C4H5N3O2 (P1): theory against experiment

Volume. In the lab it is 9.69 Å³/atom (105 K, diffraction). Calculations give 9.371 Å³/atom with r2SCAN+D3(BJ)-ATM, 9.561 Å³/atom with HSE06+D3, 9.263 Å³/atom with rVV10, 9.652 Å³/atom with optPBE-vdW, 9.193 Å³/atom with PBEsol+D3(BJ), 9.32 Å³/atom with r2SCAN+D4, 9.719 Å³/atom with HSE06+D3(BJ), 9.11 Å³/atom with r2SCAN+rVV10, 9.283 Å³/atom with r2SCAN+D3(BJ), 9.393 Å³/atom with PET-OMat-S+D3(BJ) (machine-learned potential) and 9.436 Å³/atom with PET-MAD-S 1.6+D3(BJ) (machine-learned potential).